According to SevenNet-l3i5 (machine-learned potential), ScCu2AlO4 in No. 164 has a volume of 11.6 Å³/atom.

At the DFT (LDA) level, 2H-WSe2 (+1.2% (0001) biaxial strain) shows a volume of 20.0 Å³/atom. Experimentally, unstrained WSe2 (P63/mmc) has a volume of 20.26 Å³/atom (diffraction).

At the rigid-ion Morse (force field) level, BaSrTi2O6 in No. 38 (+1.5% (001) biaxial strain) (remark: doubtful) shows a volume of 12.7 Å³/atom.

At the DFT-PBE level, Tm6Co6Sb17 in No. 217 shows a volume of 23.7 Å³/atom.